Calculated properties

1. Al2LaO6Sc (P-3m1): SevenNet-0 (machine-learned potential) K0 158 GPa
2. HfSe2Te2W (P-6m2), on the lattice of WMoSe2Te2: vdW-DF-C09 DOS within ~0.2 eV of EF 0.676 states/eV per atom
3. rhombohedral perovskite AlBiO3, at 10 GPa: DFT (PBE) cell volume per atom 11 Å³/atom
4. PdMnTe2Se2 (P2/m): PET-OMat-S (machine-learned potential) GH 10.80 GPa, Young's modulus (Voigt–Reuss–Hill average) 29.29 GPa
5. ordered Cd0.25Zn0.75S0.75Se0.25 (P3m1): PET-OMat-S (machine-learned potential) cell volume per atom 22 Å³/atom
6. CeOS (F-43m): hybrid DFT (HSE06) computed VBM–CBM gap 2.2 eV
7. Cl6Cs2NaSb (P4/mmm), P4/mmm order with 67% unlike pairs: r²SCAN+rVV10 computed VBM–CBM gap 1.3 eV
8. O4Pb3Zn (P4mm), +1% uniaxial strain along [100], other dimensions held: PET-OMAD-S+D3(BJ) (machine-learned potential) energy relative to the unstrained structure 0.528 meV per atom, applied uniaxial stress (σ > 0 for tension) 0.980 GPa
9. zinc-blende aluminum antimonide: optB88-vdW K0 48 GPa; vs experiment: bulk modulus 58.2 GPa
10. MoSi2Ti (Pmm2): DFT (PBEsol) ΔEf -0.5 eV per atom
11. Ag2Cu4GaSn (Amm2), -2% biaxial strain in the (010) plane: WC DOS within ~0.2 eV of EF 0.265 states/eV per atom
12. BaNb2O6Pb (P4/mmm), P4/mmm order with 33% unlike pairs: DFT (r2SCAN) density 7.664 g/cm³, mean distance to the closest neighbouring atom 2.203 angstrom